Formula  Space group  System  Method  Remark  Result  experiment
MnFeGe  Pmmn, #59  at p = 2 GPa  DFT-r2SCAN  -  average DOS within approximately ±0.2 eV of the Fermi level 0.417 states/eV per atom; spin polarization near the Fermi level -37.84 %; maximum spin magnetic moment on a single atom 3.297 μ_B  -
Zr2TiSe3Te3  P3m1, #156  -  MS-PBEl  -  calculated E_gap 0.00 eV  -
InB3AsSb3  Pmm2, #25  -  PET-MAD-S 1.6 (machine-learned potential)  -  mean atomic volume 21.3 Å³/atom  -
GeAl2S4  C2/m  -  PET-MAD-S 1.6 (machine-learned potential)  -  compression modulus 66 GPa  -
GeBi2Sb2Se7  P-3m1, #164  -  r²SCAN+rVV10  -  mean atomic volume 27.0 Å³/atom  -
CaCuAsF  P4/nmm, #129  -  DFT-HSE06  doubtful: it includes the strain energy of another functional's geometry  formation energy from the elements -1.82 eV atom⁻¹  -
HgPt5Pd2  I4/mmm  -  DFT-r2SCAN  -  mass density 18.36 g cm⁻³; mean nearest-neighbour distance 2.765 Å; lattice parameter a 3.973 Å; c lattice constant 15.91 Å; average Hg-site bond length (12 nearest neighbors) 2.835 Å  -
C5H12O4  I-4, #82  at p = 4 GPa  DFT (LDA)  -  CBM effective mass 0.82 m0  -
YLu5Ru4Ni2  I4/mmm, #139  at p = 1.5 GPa  DFT-PBEsol  -  mean atomic volume 17.5 Å³/atom  -
V4CrCo3  P4/mmm, #123  +2% (001) biaxial strain  DFT-r2SCAN  doubtful  net spin moment 0.63 Bohr magnetons per atom  -
ZrW2MoC4  C2/m, #12  -  MACE-MPA-0 (machine-learned potential)  -  compression modulus 283 GPa  -
C13H10P4O5  C2, #5  -  r²SCAN+D3(BJ)  doubtful  direction-averaged hole mass mh (harmonic mean) 2.674 m0  -
W5Co  Cmmm, #65  under uniaxial strain of -2.25% in the [100] direction  DFT-r2SCAN  -  calculated E_gap 0.00 eV  -
K4Li2AlGaP4  I222, #23  -0.75% (001) biaxial strain  DFT-HSE06  -  calculated E_gap 2.51 eV  -
Mg2CdZnSe4  Cm, #8  -  rVV10  -  direction-averaged hole mass mh (harmonic mean) 0.286 m0  -
W2AuAl  I4/mmm  -  DFT-PBEsol  -  mean atomic volume 15.6 Å³/atom  -
CsGeSbI6  P-31m, #162  -  DFT-PBEsol  -  CBM effective mass 0.89 m0  -
Na2CdBr4  Cmmm  -2.25% uniaxial strain along [001]  DFT-PBEsol  -  absorption edge at α = 10 μm⁻¹ 4.196 eV; R at 589 nm 10.91 %; index of refraction at 589 nm 1.987; absorption index k at 589 nm 0.000; index of refraction at 193 nm 2.420; absorption index k at 193 nm 1.283  -
YBO2Se  Cmc21, #36  under uniaxial strain of +1.2% in the [010] direction  SG4  -  mean atomic volume 19.3 Å³/atom  -
SiCl4 (silicon tetrachloride)  I-43m, #217  at p = 2 GPa  r²SCAN+D3(BJ)  -  CBM effective mass 0.89 m0  -
SnMo2Se2Te4  P3m1  -  DFT-PBEsol  doubtful: it includes the strain energy of another functional's geometry  formation energy from the elements -0.12 eV atom⁻¹  -
Hf4Pd2AgAu5  I4mm, #107  ordered I4mm structure with 40% unlike-atom pairs  DFT-PBEsol  -  formation energy from the elements -0.68 eV atom⁻¹  -
Fe7Al  I4/mmm, #139  +3.6% (001) biaxial strain  DFT-HSE06  -  net spin moment 2.37 Bohr magnetons per atom  -
HfFe2Al  Fm-3m, #225  under uniaxial strain of +2% in the [110] direction  PBEsol+DMFT  -  largest paramagnetic-state d-shell local moment at long times 0.477 μ_B; highest instantaneous on-site magnetic moment of the d electrons 1.727 μ_B; QP mass enhancement 1.583  -
RuAl5  P-3m1, #164  -  MS0  -  calculated E_gap 0.00 eV  -
Cu4Zn3  Immm, #71  at p = 7.5 GPa  AM05  -  calculated E_gap 0.00 eV  -
BaCaCdSb2  Cmc21, #36  under uniaxial strain of +2% in the [100] direction  DFT-HSE06  -  distance from Ca to its farthest first-shell neighbor 3.458 Å; strain averaged over the two transverse directions -0.612 %  -
Cs2TiWN4  I-4  -  DFT-HSE06  -  calculated smallest direct gap 2.495 eV; GH 38.98 GPa; Hill-averaged Young's modulus 100.5 GPa; elastic stiffness coefficient c11 141.0 GPa; elastic stiffness coefficient c12 31.93 GPa; elastic stiffness coefficient c13 63.91 GPa  -
KMgBiCl6  P312  at 3 GPa  DD-RSH-CAM  -  absorption edge at α = 10 μm⁻¹ 6.333 eV; R at 589 nm 8.200 %; index of refraction at 589 nm 1.802; absorption index k at 589 nm 0.000; index of refraction at 193 nm 2.782; absorption index k at 193 nm 0.295  -
AgAlTe2 (silver aluminum telluride)  Cm, #8  -  MACE-MPA-0 (machine-learned potential)  -  mean atomic volume 32.0 Å³/atom  AgAlTe2 (I-42d): volume = 29.31 Å³/atom (diffraction)
Hf2ZrNi4Si4  Immm, #71  under uniaxial strain of -1% in the [001] direction  DFT-HSE06  -  calculated E_gap 0.00 eV  -
Sc2Ti2BiSb  Cmcm, #63  -  DFT-PBEsol  -  formation energy from the elements -0.61 eV atom⁻¹  -